{"formula": "In3AlP3As", "sg": "R3m", "xc": "HISS", "calculated bandgap [eV]": 2.1}
{"formula": "Zr2WGe2Si4", "sg": "C222", "xc": "BEEF-vdW", "atomic volume [Å^3/atom]": 16}
{"formula": "Rb2BaThS4", "sg": "P2/m", "xc": "PBEsol", "lowest zone-center optical phonon frequency (negative if imaginary) [cm-1]": 43.59, "average high-frequency dielectric constant": 4.545, "directionally averaged long-wavelength refractive index": 2.132}
{"formula": "calcium hafnium oxide", "sg": "Imma", "xc": "PBEsol", "Debye temperature from elastic constants [K]": 530.3}
{"formula": "calcium metavanadate", "sg": "C2/m", "xc": "HSE06", "calculated bandgap [eV]": 4.5}
{"formula": "WC-type hafnium monosulfide", "sg": "P-6m2", "xc": "LDA (VWN)", "density of states within about 0.2 eV of the Fermi energy [states/eV per atom]": 0.073}
{"formula": "SrIrRhS6", "sg": "P312", "xc": "MACE-MPA-0 (machine-learned potential)", "elastic tensor component C44 [GPa]": 16.51, "Poisson's ratio from the Hill-averaged bulk and shear moduli": 0.382, "polycrystalline longitudinal sound velocity [km/s]": 3.617, "transverse acoustic velocity vT in polycrystalline form [km/s]": 1.583, "Debye temperature from elastic constants [K]": 193.1}
{"formula": "lanthanum ditelluride", "sg": "C2/m", "xc": "PBEsol", "lowest zone-center optical phonon frequency (negative if imaginary) [cm-1]": 39.41}
{"formula": "Mg2Zr2Cd", "sg": "I4/mmm", "xc": "r2SCAN", "atomic volume [Å^3/atom]": 22}
{"formula": "W3Rh", "sg": "Pm-3n", "xc": "r2SCAN", "atomic volume [Å^3/atom]": 15}
{"formula": "Zn5S2SeTe2", "sg": "R3m", "xc": "r2SCAN", "atomic volume [Å^3/atom]": 24}
{"formula": "MgSe", "sg": "R3m", "case": "+2% uniaxial strain along [1-100]", "xc": "r2SCAN", "remark": "without LO-TO splitting", "top zone-centre optical mode [cm-1]": 311}
{"formula": "In4Al3GaO12", "sg": "P-1", "xc": "r2SCAN", "remark": "without LO-TO splitting", "top zone-centre optical mode [cm-1]": 703}
{"formula": "Ca4AsTe2Cl", "sg": "I4/mmm", "xc": "PET-MAD-S 1.6 (machine-learned potential)", "remark": "without LO-TO splitting", "top zone-centre optical mode [cm-1]": 215}
{"formula": "W3GeSi2", "sg": "P4/mmm", "xc": "HSE06", "density of states within about 0.2 eV of the Fermi energy [states/eV per atom]": 0.763}
{"formula": "Yb2Ag3RuSi4", "sg": "C222", "xc": "PBEsol", "calculated bandgap [eV]": 0.0}
{"formula": "TiTaCd2", "sg": "P4/mmm", "xc": "r2SCAN+rVV10", "magnetic moment per atom [μB/atom]": 0.3}
{"formula": "CsK3Cl4", "sg": "Cmmm", "case": "+3% isotropic strain within the (010) plane", "xc": "M11", "calculated Eg^dir [eV]": 10.41}
{"formula": "MgZr3Ir2NiAl2", "sg": "Amm2", "xc": "LDA", "density of states within about 0.2 eV of the Fermi energy [states/eV per atom]": 0.607}
{"formula": "SrHfIrAl", "sg": "F-43m", "xc": "PBEsol", "extinction coefficient κ (λ = 193 nm)": 2.295, "birefringence Δn (ne − no)": 0.000}
{"formula": "omega-niobium metal", "experimental value": "Nb (Im-3m): volume 17.98 Å³/atom (diffraction)", "xc": "WC", "atomic volume [Å^3/atom]": 18}
{"formula": "Ba2OsH6", "sg": "Fm-3m", "xc": "HSE06", "atomic volume [Å^3/atom]": 14}
{"formula": "Ca2LaGaN", "sg": "P4/mmm", "xc": "HSE06", "density of states within about 0.2 eV of the Fermi energy [states/eV per atom]": 0.777, "G_VRH [GPa]": 34.95, "Young's modulus (Voigt–Reuss–Hill average) [GPa]": 86.75, "elastic tensor component C11 [GPa]": 88.46, "elastic tensor component C12 [GPa]": 16.33, "elastic tensor component C13 [GPa]": 52.85}
{"formula": "In3BN4", "sg": "P-43m", "xc": "r2SCAN", "a-axis lattice constant [angstrom]": 4.641, "density ρ [g/cm^3]": 6.832, "mean distance to the closest neighbouring atom [angstrom]": 1.836, "shortest B–neighbor distance in the first coordination shell [angstrom]": 1.642, "distance from B to its farthest first-shell neighbor [angstrom]": 1.642}